Simulation summary

compound & space group & case & theory & remark & result & experiment \\
\hline
Cs$_2$IrTe$_3$O$_{12}$ & C2/m, monoclinic & evaluated at temperature T = 600 K & r²SCAN & - & frequency at 50% cumulative lattice thermal conductivity for 100 nm grains 80 cm⁻¹; frequency at 90% cumulative lattice thermal conductivity for 100 nm grains 301 cm⁻¹ & - \\
NaBeAs & P63/mmc & - & r2SCAN + spin-orbit coupling & - & relaxation-time-normalized electrical conductivity of the undoped crystal parallel to the a axis at 900 K 0.0012 ×10¹⁸ per Ω m s; c-axis electrical conductivity per relaxation time σ/τ of the undoped material at 900 K 0.00044 ×10¹⁸ per Ω m s & - \\
WMo3Te2S6 & P-6m2 & - & r2SCAN + spin-orbit coupling & The undoped crystal's own electrons and holes change the coefficient by 10 μV/K or more up to 10²⁰ per cm³ at 300 K, up to 10²⁰ at 600 K and up to 10²¹ at 900 K, and the second set's often at heavier doping and lower temperature too. Those values, of which some even have their sign reversed, hang on the overlap, and on giving electrons and holes the same relaxation time. r2SCAN can close a real gap & intrinsic electrical conductivity divided by the relaxation time at 300 K 11 ×10¹⁸ per Ω m s; intrinsic electrical conductivity divided by the relaxation time at 600 K 15 ×10¹⁸ per Ω m s; intrinsic electrical conductivity divided by the relaxation time at 900 K 18 ×10¹⁸ per Ω m s & - \\
MnInCr4S8 & F-43m & at 600 K & r²SCAN & - & frequency at 50% cumulative lattice thermal conductivity for 100 nm grains 65 cm⁻¹; frequency at 90% cumulative lattice thermal conductivity for 100 nm grains 177 cm⁻¹ & - \\
HgGeSe & Pmn2$_1$, orthorhombic & - & HSE06 + spin-orbit coupling & - & thermopower S (undoped, c direction, 300 K) -61 uV/K; thermopower S (undoped, c direction, 600 K) -58 uV/K; thermopower S (undoped, c direction, 900 K) -71 uV/K & - \\
La2NiPtP2 & P-6m2 & - & r²SCAN & - & maximum phonon energy 45 meV & - \\
Ca$_6$Sn$_2$NF & Fm$\bar{3}$m, cubic & evaluated at temperature T = 300 K & r²SCAN & - & frequency at 50% cumulative lattice thermal conductivity for 100 nm grains 72 cm⁻¹; frequency at 90% cumulative lattice thermal conductivity for 100 nm grains 155 cm⁻¹ & - \\
copper oxyselenite (Cu$_2$O(SeO$_3$)) & P2$_1$/c, monoclinic & - & r²SCAN & - & theoretical minimum direct band gap 1.24 eV & Cu2O(SeO3) (cubic chiral, P213): band gap = 2.5 eV (single crystal, 15 K, spectroscopic ellipsometry) \\
norrishite (KLiMn$_2$Si$_4$O$_{12}$) & - & evaluated at temperature T = 600 K & r2SCAN+U & - & median mean free path Λ of thermal energy carriers 2.7 nm; median phonon group velocity (heat-carrying modes) 4.0 km/s; τ$_{median}$ of heat-conducting phonons 0.58 ps & - \\
Rb$_2$LiDyBr$_6$ & Fm$\bar{3}$m, cubic & conduction electrons & r2SCAN + spin-orbit coupling & - & thermoelectric power at 900 K and a carrier density of 1e+18 cm⁻³ -774 uV/K; thermoelectric power at 900 K and a carrier density of 1e+19 cm⁻³ -576 uV/K; thermoelectric power at 900 K and a carrier density of 1e+20 cm⁻³ -378 uV/K; thermoelectric power at 900 K and a carrier density of 1e+21 cm⁻³ -187 uV/K & - \\
SrCa$_3$Si$_2$ & Pmc2$_1$, orthorhombic & - & r²SCAN & - & average on-site IFC (Sr) 57 N/m; average on-site IFC (Ca) 65 N/m; average on-site IFC (Si) 71 N/m & - \\
BaIn2Te4 & I422 & - & r2SCAN and r2SCAN+rVV10 & - & high-frequency dielectric constant ε$_∞$ 7.70; lattice contribution to the permittivity ε$_{latt}$ 4.35; real part of the refractive index 2.77; birefringence δ 0.450; below-gap reflectance 0.221; high-frequency polarizability α$_∞$ 43.1 Å³ per formula unit & - \\
hexagonal close-packed ruthenium metal & - & - & r²SCAN & - & rms atomic displacement of ruthenium per Cartesian direction at 0 K 0.030 angstrom & - \\
Ag$_2$SnTe$_3$ & Cmc2$_1$, orthorhombic & - & HSE06 + spin-orbit coupling & - & undoped Seebeck coefficient at 300 K -453 uV/K; undoped Seebeck coefficient at 600 K -234 uV/K; undoped Seebeck coefficient at 900 K -117 uV/K & - \\
HgGa4As4Se & R3m & - & r2SCAN+rVV10 & without LO-TO splitting & highest Γ-point phonon frequency 277 cm⁻¹ & - \\
Bi2ZnTiO6 & Cm & electrons & HSE06 + spin-orbit coupling & - & peak thermoelectric power factor per relaxation time at 600 K for a thermopower magnitude of 100 μV/K or more 8.5 ×10¹⁰ W/(m K² s); peak thermoelectric power factor per relaxation time at 900 K for a thermopower magnitude of 100 μV/K or more 18 ×10¹⁰ W/(m K² s) & - \\